DFT results

Formula  Space group  Case  Theory  Volume [Å^3/atom]  measured
β-LiAl  Fd-3m  -  LDA  15.3  -
tetragonal CsO2  -  -  LDA  20.4  volume 24.55 Å³/atom (diffraction)
zinc-blende ZnSe  F-43m, no. 216  uniaxial strain ε = -2.4% along [001]  PET-OMat-S (machine-learned potential)  23.5  unstrained ZnSe (F-43m): volume 22.55 Å³/atom (diffraction)
rhombohedral BeZnSe2  R3m, no. 160  ε_biax = +0.5% in the (0001) plane  PET-OMAD-S (machine-learned potential)  19.7  -
rhombohedral Ni4GeSi3  R3, no. 146  -  PET-OMAD-S (machine-learned potential)  11.5  -
tetragonal Pt2CuAl  P4/mmm, no. 123  -  r²SCAN  13.8  -
tetragonal TiCoIr2  P4mm, no. 99  -  PET-OMat-S (machine-learned potential)  14.2  -
hexagonal LiBaAs  P-6m2, no. 187  under 1.5 GPa pressure  LDA  24.7  -
hexagonal W2MoN3  P-6m2, no. 187  -  LDA  9.8  -
cubic LuHgSn  F-43m, no. 216  -  LDA  25.0  -
rhombohedral NaSbN2  R-3m, no. 166  -  GGA-PBEsol  12.6  -
ZrVGe2  P4/mmm  -  SevenNet-l3i5 (machine-learned potential)  18.9  -
rock-salt YS  Fm-3m  -  GGA-PBEsol  20.3  volume 20.65 Å³/atom (diffraction)
Mo3TiN4  Pm-3m  -  GGA-PBEsol  9.7  -
CsCl-type NiAl  -  -  GGA-PBE  12.1  volume 11.96 Å³/atom (diffraction)
rock-salt AgBr  -  under 6 GPa pressure  PET-OMAD-S (machine-learned potential)  20.8  AgBr (Fm-3m) at ambient pressure: volume 24.04 Å³/atom (diffraction)